DFT results

Crystal	Space group	System	Functional	Remark	Bulk modulus B [GPa]	experiment
CuCdZn2O4	P3m1	-	MACE-MPA-0 (machine-learned potential)	-	113	-
B2 PdCu	-	-	AM05	-	189	-
rock-salt zinc oxide	Fm-3m	-	rev-vdW-DF2	-	174	bulk modulus = 202.5 GPa (powder, 300 K, high-pressure X-ray diffraction)
In3Y4Fe2	P2/m	-	MACE-MPA-0 (machine-learned potential)	-	57	-
ordered In0.2Al0.8P0.8As0.2	I-4	same cell size and shape as GaAl4P4As	GFN1-xTB (tight binding)	-	75	-
CaVMnP2	I-4m2	-	rVV10	doubtful: it relaxed to a cell whose proportions differ from the given one's by over 8%	68	-
BeCN2	I-42d	-	DFT (PBEsol)	-	108	-
AgHg2InSe2S2	Pc	-	PET-OMat-S (machine-learned potential)	-	46	-
CsK2I3	P-3m1	-	vdW-DF-cx	-	12	-
KInBiH	P3m1	-	vdW-DF2	-	17	-
Ca2PbBr6	P-31m	-	PET-OMat-S+D3(BJ) (machine-learned potential)	-	15	-
ordered InTe0.5Se0.5	P-6m2	-	PET-OMat-S+D3(BJ) (machine-learned potential)	-	26	-
bcc tantalum	-	-	DFT (PBEsol)	-	211	bulk modulus = 196.3 GPa
Ba2TlNbO6	C2/m	-	MACE-MPA-0 (machine-learned potential)	-	115	-
ScKSnS4	Imma	-	DFT (PBEsol)	-	51	-
CaSnS3	Cmcm	same cell size and shape as SrSnS3	DFT (PBEsol)	-	46	-
BaNiIrSi2	I-4m2	-	PET-OMat-S (machine-learned potential)	-	57	-
PbHg3Te4	Amm2	-	PET-OMat-S (machine-learned potential)	-	29	-
BaAu3Cu2	P6/mmm	same cell size and shape as BaPt3Cu2	HSE06 hybrid DFT	-	141	-
Pb2AlNbO6	Fm-3m	same cell size and shape as Ba2AlNbO6	HSE06 hybrid DFT	-	154	-
Au2In2S3Te	C2	-	SG4	-	29	-
C10F4N4S4	P21/c	-	PET-MAD-S 1.6+D3(BJ) (machine-learned potential)	-	9	-
NaCl-type barium sulfide	-	-	r2SCAN meta-GGA	-	45	bulk modulus = 39.42 GPa (powder)
Co3Pd5	P4/mmm	-	EAM (force field)	-	197	-